First-principles data

vacancy-ordered double perovskite rubidium hexachlorostannate(IV), under 2 GPa by PBEsol → volume 25.6 Å³/atom; vs experimental value: Rb2SnCl6 (Fm-3m) at ambient pressure: volume 28.94 Å³/atom (diffraction)
tantalum monophosphide in I4_1md, no. 109, under 2 GPa by PBEsol → theoretical energy band gap 0.00 eV; vs experimental value: TaP (I41md) at ambient pressure: band gap 0 eV (metallic, no gap)
LiMg2Ag3 in P-3m1, no. 164 by PBE+D4 → theoretical energy band gap 0.00 eV
Rb2PtC2 in P-3m1, no. 164 by WC (remark: without LO-TO splitting) → maximum zone-center phonon frequency (no LO-TO splitting) 1796 cm-1; vs experimental value: highest zone-centre phonon 1833 cm⁻¹ (powder, Raman)
rock salt barium monosulfide in Fm-3m, no. 225, +1% biaxial strain in (001), no Poisson relaxation by r2SCAN (remark: doubtful) → m_e* 0.45 m0
Ag3Sn in Pm-3m by r²SCAN+D3(BJ) (remark: doubtful) → average Fermi velocity 12.31 10⁵ m/s
platinum monogermanide in P6_3/mmc, no. 194, at the lattice parameters of PtSn by r2SCAN → electronic density of states near the Fermi level (within about 0.2 eV) 0.508 states/eV per atom, average Fermi velocity 7.186 10⁵ m/s
rock salt scandium(III) nitride by PBEsol → heat of formation -2.07 eV atom⁻¹; vs experimental value: formation enthalpy -75 kcal/mol (298 K)
CuAu-ordered InGaSb2 by PBEsol → Voigt–Reuss–Hill shear modulus 24.43 GPa, polycrystalline Young's modulus (Hill) 62.40 GPa, elastic modulus C11 82.50 GPa, elastic modulus C12 21.40 GPa, elastic modulus C13 35.48 GPa, elastic modulus C33 70.05 GPa
griceite (lithium fluoride), biaxially strained by +1% in the (111) plane by PET-MAD-S 1.6 (machine-learned potential) → average lattice thermal conductivity at 300 K 12.09 W/m·K, κ_ph(300 K) perpendicular to the c axis 11.87 W/m·K, c-axis κ_lat at 300 K 12.53 W/m·K, average κ_L at 300 K (isotopically pure) 12.16 W/m·K; vs experimental value: unstrained LiF (Fm-3m): thermal conductivity 11.3 W/(m K) (300 K), thermal conductivity 10 W/(m K) (single crystal, 273 K)
CaLi in Pm-3m, no. 221 by PBE → Debye temperature from elastic constants 279.0 K
rock salt scandium monosulphide in Fm-3m, no. 225, +2.4% axial strain in the [001] direction by PET-MAD-S 1.6 (machine-learned potential) → E(ε) − E(0) 6.689 meV atom⁻¹, stress along the uniaxial loading direction (positive for tension) 4.862 GPa
YGaN2 in P3m1, no. 156, -2.25% biaxial strain in (11-20), no Poisson relaxation by HSE06@PBE → theoretical energy band gap 2.07 eV
hexagonal lithium iodate by r2SCAN (remark: doubtful: the cell isn't fully relaxed) → volume 13.2 Å³/atom; vs experimental value: volume 13.44 Å³/atom (diffraction)
rorisite (CaFCl), under 2 GPa by GW (G₀W₀@PBEsol) → theoretical E_g^dir 8.789 eV
ZnPt in P-6m2, on the lattice of LiPt by BLYP → theoretical energy band gap 0.00 eV